{"compound": "magnesium metagermanate ilmenite", "method": "HSE06", "theoretical max. energy gap near EF [eV]": 6.004, "theoretical gap between the highest occupied and lowest unoccupied levels [eV]": 6.004, "observed": "MgGeO3 (Pbca): optical gap 5.68 eV (polycrystal, 295 K, diffuse reflectance)"}
{"compound": "trigonal SnPt2S4Se2", "space_group": "#156", "system": "neutral Se-on-Sn antisite (Se_Sn), 36-atom simulation cell", "method": "r2SCAN+D3(BJ)", "theoretical max. energy gap near EF [eV]": 0.783, "theoretical gap between the highest occupied and lowest unoccupied levels [eV]": 0.783}
{"compound": "monoclinic Sc2C3N6", "space_group": "#12", "system": "neutral vacant N site (Va_N) (site 2 of 3), 33-atom simulation cell", "method": "HSE06", "theoretical max. energy gap near EF [eV]": 2.676, "theoretical gap between the highest occupied and lowest unoccupied levels [eV]": 0.000}
{"compound": "ceria (CeO2)", "space_group": "Fm-3m", "method": "PBE0-1/3", "theoretical max. energy gap near EF [eV]": 5.476, "theoretical gap between the highest occupied and lowest unoccupied levels [eV]": 5.476, "observed": "band gap 3.2 eV (approximate value)"}
{"compound": "2H-BaNiO3", "space_group": "P63/mmc", "system": "Hf substituting for Ni, 1 in 6", "method": "HSE06", "theoretical max. energy gap near EF [eV]": 3.159, "theoretical gap between the highest occupied and lowest unoccupied levels [eV]": 3.159}
{"compound": "orthorhombic Ga2AsSb", "space_group": "#31", "system": "Al on the Ga site (Al_Ga) (site 3 of 4), site fraction 1/16", "method": "HSE06", "theoretical max. energy gap near EF [eV]": 0.697, "theoretical gap between the highest occupied and lowest unoccupied levels [eV]": 0.697, "observed": "undoped GaAs0.5Sb0.5 (alloy, F-43m): band gap 0.81 eV"}
{"compound": "Zr2Br3Cl3", "space_group": "P-62m", "system": "neutral Zr vacancy, 24-atom cell", "method": "HSE06+D3(BJ)", "theoretical max. energy gap near EF [eV]": 1.684, "theoretical gap between the highest occupied and lowest unoccupied levels [eV]": 1.684}
{"compound": "CaAg2Se2", "space_group": "P-3m1", "system": "Zn substituting for Ag, 1 in 12", "method": "HSE06", "theoretical max. energy gap near EF [eV]": 1.284, "theoretical gap between the highest occupied and lowest unoccupied levels [eV]": 0.000}
{"compound": "monoclinic BaScAuSe3", "space_group": "#11", "system": "neutral Au-on-Sc antisite (Au_Sc), 24-atom simulation cell", "method": "HSE06", "theoretical max. energy gap near EF [eV]": 0.447}
{"compound": "2H beta-gallium monoselenide", "system": "Cr on the Ga site (Cr_Ga), site fraction 1/16", "method": "HSE06+D3(BJ)", "remark": "doubtful", "theoretical max. energy gap near EF [eV]": 0.605, "total magnetization of the cell [μB]": 3, "largest atomic spin magnetic moment [μB]": 3.481, "observed": "undoped GaSe (P63/mmc): band gap 2.0 eV"}
{"compound": "orthorhombic Ga2Al2As3Sb", "space_group": "#35", "system": "Ge on the As site (Ge_As) (site 1 of 2), site fraction 1/12", "method": "LDA", "theoretical max. energy gap near EF [eV]": 0.262, "theoretical gap between the highest occupied and lowest unoccupied levels [eV]": 0.000}
{"compound": "InAlB2N4", "space_group": "Pmm2", "system": "neutral Al vacancy, 32-atom cell", "method": "PBE0-1/3", "remark": "doubtful", "theoretical max. energy gap near EF [eV]": 2.817}
{"compound": "chalcopyrite CdSnP2", "space_group": "I-42d", "system": "Se substituting for Cd, 25% Se", "method": "HSE06", "theoretical max. energy gap near EF [eV]": 0.738, "theoretical gap between the highest occupied and lowest unoccupied levels [eV]": 0.738, "observed": "undoped CdSnP2 (I-42d): band gap 1.2 eV"}
{"compound": "monoclinic Cu4Zn2Sn2SeS7", "space_group": "#9", "system": "dopants far apart", "method": "B3PW91", "theoretical max. energy gap near EF [eV]": 1.542, "theoretical gap between the highest occupied and lowest unoccupied levels [eV]": 1.542}
{"compound": "β-arsenic(III) telluride", "space_group": "#166", "system": "Ta on the As site (Ta_As), site fraction 1/14", "method": "r2SCAN+D3(BJ)-ATM", "theoretical max. energy gap near EF [eV]": 0.301, "theoretical gap between the highest occupied and lowest unoccupied levels [eV]": 0.000, "observed": "undoped As2Te3 (amorphous): optical gap 0.82 eV (298 K, Tauc gap)"}
{"compound": "β-trisilicon tetranitride", "space_group": "#176", "system": "Nb on the Si site (Nb_Si), 4.17% Nb substitution", "method": "r2SCANh", "theoretical max. energy gap near EF [eV]": 2.056, "theoretical gap between the highest occupied and lowest unoccupied levels [eV]": 1.775, "total magnetization of the cell [μB]": 1, "observed": "undoped Si3N4 (amorphous): band gap 5.0 eV (approximate value)"}
{"compound": "tetragonal Sc4AlN5", "space_group": "#87", "system": "neutral vacant N site (Va_N) (next to 2 Al and 4 Sc), 30-atom simulation cell", "method": "HSE06", "theoretical max. energy gap near EF [eV]": 0.644, "theoretical gap between the highest occupied and lowest unoccupied levels [eV]": 0.000}
{"compound": "monoclinic Li2MnF5", "space_group": "#15", "system": "neutral interstitial Li (Li_i), 32-atom simulation cell", "method": "HSE06", "theoretical max. energy gap near EF [eV]": 2.562, "theoretical gap between the highest occupied and lowest unoccupied levels [eV]": 2.562, "total magnetization of the cell [μB]": 1, "largest atomic spin magnetic moment [μB]": 4.355}
{"compound": "petedunnite (CaZnSi2O6)", "method": "r2SCAN", "theoretical max. energy gap near EF [eV]": 4.979, "theoretical gap between the highest occupied and lowest unoccupied levels [eV]": 4.979}
{"compound": "monoclinic Sb2SeTe2", "space_group": "#11", "method": "HSE06+D3(BJ)", "theoretical max. energy gap near EF [eV]": 0.611, "theoretical gap between the highest occupied and lowest unoccupied levels [eV]": 0.611, "observed": "Sb2SeTe2 (alloy, R-3m): band gap 0.24 eV (300 K, infrared transmission)"}
{"compound": "tetragonal In3AlSb4", "space_group": "#121", "system": "Ga on the In site (Ga_In) (site 2 of 2), site fraction 1/12", "method": "HSE06", "theoretical max. energy gap near EF [eV]": 0.787, "theoretical gap between the highest occupied and lowest unoccupied levels [eV]": 0.787}
{"compound": "WMoS4", "system": "neutral S-on-Mo antisite (S_Mo) in a sheet, 24-atom simulation cell", "method": "LDA", "theoretical max. energy gap near EF [eV]": 0.655, "theoretical gap between the highest occupied and lowest unoccupied levels [eV]": 0.400}
{"compound": "sinoite (disilicon dinitride oxide)", "system": "Cu on the Si site (Cu_Si), site fraction 1/16", "method": "HSE06", "theoretical max. energy gap near EF [eV]": 4.505, "theoretical gap between the highest occupied and lowest unoccupied levels [eV]": 1.221, "total magnetization of the cell [μB]": 3, "largest atomic spin magnetic moment [μB]": 0.976}
{"compound": "rhombohedral ScCuOS", "space_group": "#166", "system": "N on the O site (N_O), site fraction 1/8", "method": "HSE06", "theoretical max. energy gap near EF [eV]": 2.079, "theoretical gap between the highest occupied and lowest unoccupied levels [eV]": 0.000}